Formula; Space group; Case; Theory; Remark; Result; experiment
AlSi4C4N; P3m1; compare: mixture; RPBE; -; "volume V from the Hammer–Hansen–Nørskov functional (RPBE) 10.71 Å3/atom; RPBE enthalpy of formation ΔHf at 0 K -0.348 eV atom⁻¹"; -
NaNbO3; Fd-3m; compare: structure; RPBE; -; "volume V from the Hammer–Hansen–Nørskov functional (RPBE) 14.73 Å3/atom; RPBE enthalpy of formation ΔHf at 0 K -2.273 eV atom⁻¹"; NaNbO3 (Pbcm): volume = 11.89 Å³/atom (diffraction), formation enthalpy = -1315.9 kJ/mol (298 K)
InNaFr2Cl6; Fm-3m; compare: mixture; RPBE; -; "volume V from the Hammer–Hansen–Nørskov functional (RPBE) 34.91 Å3/atom; RPBE enthalpy of formation ΔHf at 0 K -1.607 eV atom⁻¹"; -
ZnTc2W3Hf2; P4/mmm; compare: mixture; RPBE; -; "volume V from the Hammer–Hansen–Nørskov functional (RPBE) 17.03 Å3/atom; RPBE enthalpy of formation ΔHf at 0 K -0.172 eV atom⁻¹"; -
NaCdAs; P4/nmm; compare: structure; RPBE; -; "volume V from the Hammer–Hansen–Nørskov functional (RPBE) 25.40 Å3/atom; RPBE enthalpy of formation ΔHf at 0 K -0.348 eV atom⁻¹"; NaCdAs (Pnma): volume = 22.71 Å³/atom (diffraction)
Co4LaB; P6/mmm; compare: mixture; RPBE; -; "volume V from the Hammer–Hansen–Nørskov functional (RPBE) 13.35 Å3/atom; RPBE enthalpy of formation ΔHf at 0 K -0.184 eV atom⁻¹; largest magnetic moment on any atom in GGA-RPBE 1.71 μB"; -
ordered MnHg0.5Cd0.5; I4/mmm; compare: mixture; RPBE; -; "volume V from the Hammer–Hansen–Nørskov functional (RPBE) 18.68 Å3/atom; RPBE enthalpy of formation ΔHf at 0 K 0.292 eV atom⁻¹; largest magnetic moment on any atom in GGA-RPBE 3.96 μB"; -
chalcopyrite BeCN2; I-42d; compare: structure; RPBE; -; "volume V from the Hammer–Hansen–Nørskov functional (RPBE) 6.30 Å3/atom; RPBE enthalpy of formation ΔHf at 0 K -0.176 eV atom⁻¹"; -
PtY2As2; P6_3mc; compare: mixture; RPBE; -; "volume V from the Hammer–Hansen–Nørskov functional (RPBE) 22.92 Å3/atom; RPBE enthalpy of formation ΔHf at 0 K -1.287 eV atom⁻¹"; -
AlIr5Sc2B2; P4/mbm; compare: mixture; RPBE; -; "volume V from the Hammer–Hansen–Nørskov functional (RPBE) 13.69 Å3/atom; RPBE enthalpy of formation ΔHf at 0 K -0.899 eV atom⁻¹"; -
Th4NiN4; I4/mmm; compare: mixture; RPBE; -; "volume V from the Hammer–Hansen–Nørskov functional (RPBE) 17.02 Å3/atom; RPBE enthalpy of formation ΔHf at 0 K -1.238 eV atom⁻¹"; -
Cr3SiP2; Pnma; compare: mixture; RPBE; -; "volume V from the Hammer–Hansen–Nørskov functional (RPBE) 12.60 Å3/atom; RPBE enthalpy of formation ΔHf at 0 K -0.371 eV atom⁻¹; largest magnetic moment on any atom in GGA-RPBE 0.77 μB"; -
Co2Fe3Dy; P6/mmm; compare: mixture; RPBE; 4f levels left out; "volume V from the Hammer–Hansen–Nørskov functional (RPBE) 14.87 Å3/atom; RPBE enthalpy of formation ΔHf at 0 K -0.109 eV atom⁻¹"; -
ordered BaTe0.2S0.8; R-3m; compare: mixture; RPBE; -; "volume V from the Hammer–Hansen–Nørskov functional (RPBE) 36.58 Å3/atom; RPBE enthalpy of formation ΔHf at 0 K -2.000 eV atom⁻¹"; -
Co3Ti; I4/mmm; compare: mixture; RPBE; -; "volume V from the Hammer–Hansen–Nørskov functional (RPBE) 12.19 Å3/atom; RPBE enthalpy of formation ΔHf at 0 K -0.180 eV atom⁻¹; largest magnetic moment on any atom in GGA-RPBE 1.34 μB"; Co3Ti (Pm-3m): volume = 11.80 Å³/atom (diffraction)